Formula  Symmetry  System  Theory  Atomic volume [Å³ per atom]  experiment
hexagonal SrAu2Al3  P6/mmm, hexagonal  -  r2SCAN+rVV10  19.7  -
monoclinic Cu2Al2SeSTe2  C2, monoclinic  -  SevenNet-0+D3(BJ) (machine-learned potential)  23.0  -
trigonal TlPbGaCl6  P3, trigonal  -  MS2  27.4  -
MnP-type PtGe  -  -  PET-OMat-S (machine-learned potential)  16.8  volume = 16.14 Å³/atom (diffraction)
BaSr2NiO4  C2/c  -  hybrid DFT (HSE06)  16.5  -
SnY3C  Pm-3m  -  r2SCAN-L  23.2  -
triclinic CuHgInTe2S  P1, triclinic  -  DFT (PBEsol)  27.9  -
monoclinic Nb2Co3Pd  C2, monoclinic  -  PET-OMat-S (machine-learned potential)  14.0  -
cubic Ag3PS4  P-43m, cubic  -  r2SCAN-L  22.1  Ag3PS4 (Pmn21): volume = 21.32 Å³/atom (diffraction)
orthorhombic GeSi2  Imma, orthorhombic  -0.5% uniaxial strain along [010]  DFT (LDA)  20.5  -
orthorhombic MoIr2Zn  Cmmm, orthorhombic  -  DFT (PBEsol)  14.0  -
tetragonal WV2Cr  P4mm, tetragonal  -  hybrid DFT (HSE06)  13.2  -